DFT results

wurtzite AlN with Ga on 8.33% of the cation sites and Lu on 8.33% of the cation sites, stress-free, one quasi-random Al40Ga4Lu4N48 cell
functional: LDA
static permittivity perpendicular to c (at fixed strain): 8.67
static permittivity along c (at fixed strain): 10.25

solid Sn(StBu)4, P-421c molecular crystal with 2 formula units in the primitive unit cell
functional: rev-vdW-DF2
remark: this method missed its lab check on differences between like compounds
change in zero-point energy on sublimation: -1.4 kJ/mol

hole-induced peroxide defect (self-trapped holes, net charge +2) in amorphous In-Ga-Zn oxide of atomic ratio In:Ga:Zn = 1:1:2, on atoms within a few Å of an O site at the VBM, initially bonded to Ga (1.84 Å), Zn (1.91 Å) and Zn (1.97 Å)
functional: r2SCAN
remark: a learned potential made the glass; not checked against measurements, and a related check on crystals missed; a single hole may be bound too weakly; one site in one model; the holes would rather be in the valence band
effective correlation energy U: 0.32 eV

surface reaction CH3NC(CH3)NC* + O* ⟶ CH2NC(CH3)NC* + OH* on the Rh(111) slab
functional: optB88-vdW//rev-vdW-DF2
remark: the same calculation in rev-vdW-DF2 missed its lab check
activation barrier from the separately adsorbed reactants: 1.42 eV

(CH3)3CNH2 adsorbed on Si-terminated hexagonal MoSi2(10-11)
functional: detailed balance with unit sticking on r2SCAN+rVV10//rev-vdW-DF2
remark: the same calculation in rev-vdW-DF2 missed its lab check on binding energies
log10 of the desorption rate constant in s⁻¹ (200 °C): 4.0
log10 of the desorption rate constant in s⁻¹ (300 °C): 6.3
log10 of the desorption rate constant in s⁻¹ (400 °C): 7.9

polar orthorhombic (Pca21) Hf0.5Zr0.5O2 with Ti on 6.25% of the cation sites, (111) film at -2% biaxial strain, one quasi-random Hf15Zr15Ti2O64 cell, lowest unconstrained path found for polarization reversal in 32 formula units
functional: PBEsol
remark: not checked against measurements
switching barrier: 23.3 meV per formula unit

perovskite SrTiO3 with 1 V_Ti + 2 V_O per 8 f.u., lowest-energy configuration found, zero stress, space group P1, pseudocubic axes with a ≤ b ≤ c
functional: PBEsol
remark: the same calculation in PBEsol on the r2SCAN+rVV10 structure missed its lab check
optical permittivity along a: 5.38
optical permittivity along b: 5.37
optical permittivity along c: 5.31

amorphous In-Ga-Zn-O (In:Ga:Zn = 3:1:2), metal atom (of those within 4 Å) whose 1s level changes most at an O vacancy (charge +2)
functional: r2SCAN ΔSCF
remark: not checked against measurements; a learned potential made the glass; some sites include a lasting rearrangement of the glass
scatter (1σ) of the core-level In 3d binding-energy shift (over 12 sites where that is In): 0.22 eV
scatter (1σ) of the core-level Zn 2p binding-energy shift (over 9 sites where that is Zn): 0.18 eV

gas-phase dissociative ionization e⁻ + SnH2(OMe2) → SnH(OMe2)⁺ + H + 2 e⁻
functional: ωB97M-V//ωB97X-D3(BJ)
remark: not checked against measurements
thermochemical threshold energy at 0 K: 8.70 eV

the reaction Mo(NH2)I* → MoI* + NH2* on Mo/N-terminated β-Mo2N(001)
functional: rev-vdW-DF2
Mo-N distance in the transition state (breaking bond): 2.81 Å
magnitude of the transition state's imaginary frequency (rigid slab): 200 cm-1
net Bader charge on the adsorbate in the transition state: -0.65 e
zero-point correction to the forward barrier: -0.04 eV

CH3CCC(CH3)O on the Co/Si-terminated (110) surface of CoSi2
functional: RPBE//rev-vdW-DF2
remark: the same calculation in rev-vdW-DF2 missed its lab check on binding energies
harmonic free energy of adsorption at 10 Pa (200 °C): -0.20 eV
harmonic free energy of adsorption at 10 Pa (300 °C): 0.13 eV
harmonic free energy of adsorption at 10 Pa (400 °C): 0.45 eV

electron-induced loss of a singly charged fluorine cation from gas-phase RuF4 leaving neutral RuF3 and 2 free electrons
functional: PBE0-D3(BJ)//ωB97X-D3(BJ)
remark: not checked against measurements
thermochemical threshold energy at 0 K: 20.89 eV

gas-phase Co(CO)(NO)(PH3)⁺ production via e⁻ + Co(CO)2(NO)(PH3) → Co(CO)(NO)(PH3)⁺ + CO + 2e⁻
functional: B2GP-PLYP-D3(BJ)//ωB97X-D3(BJ)
remark: not checked against measurements
thermochemical threshold energy at 0 K: 8.31 eV

InGaZnO4 (amorphous, quench rate = 3 K/ps), O atom (bonded to 2 In and 2 Ga; 3.04 Å from the defect) at interstitial H (charge -1; as H on metal; nearest metals Ga at 1.6 Å, Zn at 1.8 Å, Zn at 2.5 Å, Ga at 2.6 Å and Zn at 2.7 Å)
functional: r2SCAN
remark: such values missed their lab check; a learned potential made the glass; usually not the lowest form at this charge; the sign means little, as η is near 1
quadrupole coupling C_Q of ¹⁷O: -4.50 MHz
field-gradient asymmetry η: 0.94

Heusler LuPd2In
functional: PBEsol
lattice constant a: 6.615 Å
measured: a = 6.635 Å (powder X-ray diffraction)

CCCH2CH2CHCHCHCH2 ring adsorbed on Al/Ir-terminated IrAl(110)
functional: r2SCAN+rVV10//rev-vdW-DF2
remark: the same calculation in rev-vdW-DF2 missed its lab check
formation energy (against CH4(g) and H2(g)): 8.10 eV

second transition state in the aqueous cleavage of the Si-N bond of Si(NHSiH3)(OH)2-NHSiH3 (a cluster model of silicon nitride) by acid hydrolysis with H3O⁺, 3 further explicit waters, etchant at 1 mol/L, associative path; at this point: H transfer
functional: B3LYP-D4/C-PCM
Si-N distance (bond to the leaving group): 1.722 Å
magnitude of the imaginary frequency: 501 cm-1

defect complex of an oxygen vacancy and an added hydrogen atom near the a-Al2O3/a-InGaZnO4 heterointerface, 2.0 Å from interface 1 on the amorphous Al2O3 side
functional: HISS
remark: one site in one model; shallow levels aren't counted; the passivant doesn't stay bonded at the defect; includes a wider rearrangement of the stack; its depth differs with its charge
stable charge across the gap of amorphous InGaZnO4: 3 e

gaseous Fe(acac)2⁺, sextet, cation of: bis(acetylacetonato)iron
functional: ωB97X-D3(BJ)
zero-point energy: 6.185 eV

clean Si0.75Ge0.25(001)-2×1, band of the Si-H stretch of SiH bonded to Ge and two Si (one mode per cell) at the reacting site after the step SiH4(g) → SiH3* + H* (at the two atoms of one dimer (bare Si and bare Si)), cell area 2.4 nm²
functional: PBEsol
remark: not checked against measurements; the product may have lower forms
infrared intensity (per cell, field normal to the surface): 9.2 km/mol

H-terminated Si(100)-(2×1), one H per dimer atom, etch step (*Si)SiI3 + I(g) → *Si• + SiI4(g) (I• breaking the last Si-Si back bond; once the site has reacted with 2 HI), 1.18 nm² surface cell
functional: HSE06-D3(BJ)//r2SCAN+rVV10
remark: this method missed its lab check on barriers; a barrierless path may exist; a lower path may exist; its electronic state is in doubt; other bonds change too; semilocal DFT tends to lower or remove radicals' barriers; without the halogen atom's spin-orbit coupling
transition-state energy (relative to the separated reactants): 0.82 eV

model SiOCH: methylated a-SiO2, 2.8 Si-CH3 nm⁻², 1.4 OH nm⁻², reaction O-H* + Ru(PhEt)(Et-chd) → O-Ru(Et-chd)(PhEt·H)* (Ru(PhEt)(Et-chd) = (1-ethyl-1,4-cyclohexadiene)(ethylbenzene)ruthenium), supercell area 1.45 nm², p_gas = 10 Pa
functional: transition-state theory on optB88-vdW//r2SCAN+rVV10
remark: r2SCAN+rVV10 missed its lab check on sticking probabilities; a lower path may exist; one patch of a glass that a learned potential made; the slab may have a lower form; with estimated vibrations
log10 of the rate constant of the reaction from the adsorbed state in s⁻¹ (250 °C): 0.4

F atom elimination from CF3Cl upon gas-phase electron capture to leave the CF2Cl⁻ anion
functional: CCSD(T)//ωB97X-D3(BJ)
remark: not checked against measurements
thermochemical threshold energy at 0 K: 3.21 eV

hydroxylated α-Al2O3(0001) slab carrying 15.3 bridging OH groups per square nanometer of surface, surface O atom (bonded to 2 Al, and to Hf of the adsorbate; 0.1 Å below the adsorbate-free surface's top heavy atom; one of 2 alike) beside the adsorbed product of the step O-H* + O-HfCl3* → (O)2HfCl2* + HCl (earlier: HfCl4 binds at O-H and loses Cl as HCl), adsorbate coverage of 0.73 per nm²
functional: r2SCAN ΔSCF on r2SCAN+rVV10 geometries
remark: its lab check passed, but had no case like this; the product may have lower forms
core-level O 1s binding energy (from the vacuum level of the adsorbate-free surface, calibrated to one measured line): 534.17 eV
core-level O 1s binding-energy shift (relative to the substrate's own line): -0.07 eV
initial-state part of the O 1s shift (relative to the substrate's own line): 0.03 eV
final-state (screening) part of the O 1s shift (relative to the substrate's own line): -0.10 eV

a-Ga-Zn-O (cation ratio Ga:Zn = 2:1), O atom (of a hydroxyl; neighbours Ga at 1.92 Å (which has 4 O), Zn at 2.01 Å (4 O), Zn at 2.18 Å (4 O); H at 0.985 Å; 0.98 Å from the defect) at interstitial H (charge +1; as a hydroxyl; nearest metals Ga at 2.4 Å, Zn at 2.5 Å, Ga at 2.7 Å, Ga at 2.8 Å and Zn at 2.8 Å)
functional: r2SCAN ΔSCF
remark: a learned potential made the glass; without the cell's charged background, about 0.2 eV higher per unit of positive charge
core-level O 1s binding-energy shift (relative to its element's mean in the defect-free film): 1.76 eV

wurtzite-type Al0.67Sc0.33N with indium substituted on 2.08% of the cation sites, fully relaxed, single Al31Sc16InN48 SQS
functional: PBEsol
static permittivity perpendicular to c (at fixed strain): 10.06
static permittivity along c (at fixed strain): 13.90

bare W(110), MoCl5 adsorbed on a full inhibitor layer of diethyl sulfide (bound by Et2S → C2H5S* + C2H5*; 2.7 per nm²), 1.48 nm² cell
functional: rev-vdW-DF2//r2SCAN+rVV10
remark: not checked against measurements; the inhibitors move aside, over an unknown barrier
molecular adsorption energy (negative if bound): -3.50 eV

vapor-phase oxidative addition (OA) step IrCl(CO)2 + H2 → IrH2Cl(CO)2
functional: CCSD(T)//ωB97X-D3(BJ)
remark: the same calculation in ωB97M-V missed its lab check on activation energies; its basis overbinds saddles with such heavy atoms, so the barrier is probably too low
transition-state enthalpy at 298 K (relative to the separated reactants, singlet path, step 2 of 2): -23.8 kJ/mol

hydroxylated β-Ga2O3(010), with 5.8 terminal OH and 5.8 bridging OH per nm², reaction O-H* + InEt3 → O-InEt2* + C2H6 (first ligand exchange), 1.37 nm² cell
functional: ωB97M-V//r2SCAN+rVV10
remark: not checked against measurements
adsorption energy before reaction (negative if bound): -1.34 eV
reaction energy (from the separated reactants to the separated products): -2.31 eV
reaction energy (from the separated reactants to the separated products, at the best site found): -2.56 eV
reaction energy (from the separated reactants to the adsorbed products, before desorption): -2.43 eV
desorption energy of the gaseous product: 0.12 eV

surface reaction MoO2Br2_ads → MoOBr2_ads + O_ads on Mo(110) with 7.1 × 10¹⁴ cm⁻² of preadsorbed NH, surface cell area 1.12 nm²
functional: r2SCAN+rVV10//rev-vdW-DF2
remark: the same calculation in rev-vdW-DF2 missed its lab check on clean surfaces' barriers; the layer rearranges into a higher form than its reference, and a lower one may exist; the layer has a lower arrangement that the search missed; the search may have missed a lower arrangement of the layer
activation barrier from the adsorbed reactant: 0.48 eV

gas-phase dissociative electron attachment e⁻ + CH2=CMeCOOMe → CH3OCO⁻ + CH3CCH2, parent molecule: methyl methacrylate
functional: B2GP-PLYP-D3(BJ)//ωB97X-D3(BJ)
remark: not checked against measurements
thermochemical threshold energy at 0 K: 3.07 eV

a-SiCN:H with 39 at.% H (modeled as Si36N22C28H54), reaction Si-C + HBr → Si-Br + H-C of one molecule with one Si-C bond, at one 1.87 Å bond picked for a low product, with the attacked Si bonded to 1 H, 1 N and 2 C, and the leaving C to 4 Si at angles of 104°, 108° and 129° to the bond, at the transition state
functional: r2SCAN+rVV10
remark: the glass is a bond-switching model; the highest of 2 saddles
Bader charge of the attacked Si: 2.80 e
Bader charge of the leaving C: -2.57 e
Bader charge of the molecule's Br: -0.48 e
Bader charge of the transferred H: 0.24 e